DFT (PBEsol) gives BaSrHf2O6 in Amm2 a hole mass (harmonic mean over directions) of 0.871 m_e. DFT-LDA predicts that InGaN2 in P-4m2, no. 115 has a shear modulus (Hill average) of 77.15 GPa, a Young's modulus (Hill average) of 201.1 GPa, an elastic constant C11 of 300.0 GPa, an elastic constant C12 of 66.82 GPa and an elastic constant C13 of 141.2 GPa. LAK gives ZnInGaTe4 in C2 (+3% biaxial strain in the (001) plane) a hole mass (harmonic mean over directions) of 0.269 m_e. SevenNet-l3i5 (machine-learned potential) predicts that Zr3Al3C5 in P63/mmc, no. 194 has a volume of 12 Å³ per atom. DFT (PBEsol) predicts that Ge3Si3N8 in Pm, no. 6 (-1% biaxial strain in the (100) plane) has a lattice constant a of 7.843 Å, a lattice constant b of 2.963 Å, a lattice constant c of 7.766 Å, a density of 4.370 g/cm³, a mean distance to the nearest neighbour of 1.756 Å and a shortest distance from N to its first shell of neighbours of 1.724 Å. SevenNet-l3i5 (machine-learned potential) predicts that YGaO3 in R-3c, no. 167 has a lowest optical phonon at the zone centre (negative if imaginary) of -129.6 cm⁻¹. DFT (PBE) predicts that InGaBi2 in P4/mmm (+4.5% biaxial strain in the (001) plane, other dimensions held) has a mean distance to the nearest neighbour of 3.367 Å, a shortest distance from Bi to its first shell of neighbours of 3.298 Å and a longest distance from Bi to its first shell of neighbours of 4.215 Å. DFT (PBE) gives Ni2AgCuAl2 in Amm2, no. 38 a volume of 16 Å³ per atom. DFT (PBE) predicts that MnFe2Ni3 in P2/m has a density of states within about 0.2 eV of the Fermi level of 0.769 states/eV per atom, a spin polarisation near the Fermi level of -27.65 % and a largest spin moment on one atom of 3.133 μB. DFT (PBEsol) predicts that Pb2LaNbO6 in Pmm2, no. 25 (-1% uniaxial strain along [001]) has a volume of 17 Å³ per atom. In experiments on Pb3SO6 (P21/m), the volume is 16.23 Å³/atom (diffraction). DFT-LDA predicts that dibasic lead sulfate (Pb3SO6) in P21/m, no. 11 has a volume of 15 Å³ per atom. PBE0 gives GeSiN2O in Cc (at 2 GPa) a calculated smallest direct gap of 6.083 eV. DFT (PBEsol) predicts that HfZr3O8 in Cm, no. 8 (remark: doubtful) has a hole mass (harmonic mean over directions) of 3.668 m_e. MACE-MPA-0 (machine-learned potential) predicts that TiZr2NbSi4 in Pmm2, no. 25 has a volume of 17 Å³ per atom. r2SCAN meta-GGA predicts that Sn3P2 in Pn-3m, no. 224 (on the lattice of Zn3P2) has a mean distance to the nearest neighbour of 2.445 Å and a mean distance from the Sn site to its 4 nearest neighbours of 2.445 Å. PET-OMAD-S (machine-learned potential) predicts that Na2TaNbO6 in R3, no. 146 (+1% uniaxial strain along [0001]) has a volume of 12 Å³ per atom.